DFT results

We ran r²SCAN on Cu3Au-type Mn3Ge and found that its second-order elastic constant C12 is 82.42 GPa, its second-order elastic constant C44 is 103.8 GPa, its maximum site-projected spin moment is 3.193 μB, its Poisson's ratio (Voigt–Reuss–Hill average) is 0.225, its longitudinal sound speed in the polycrystalline material is 5.539 km s⁻¹ and its polycrystalline shear wave velocity is 3.299 km s⁻¹. Experiment gives it an ordered moment of 0.87 μB (powder, for Mn, saturation magnetisation per Mn).